Simulation summary

wurtzite-stannite CZGS | HSE06 | calculated direct gap E_g^dir 1.83 eV | bandgap calculated with spin–orbit coupling (SOC) 1.83 eV | ρ_calc 4.31 g/cc | formation energy with respect to competing phases -14 meV atom⁻¹; vs measured: smallest direct gap = 2.38 eV (300 K, electrolyte electroreflectance), band gap = 2.2 eV (orthorhombic), density = 4.34 g/cm³ (orthorhombic, experimental density)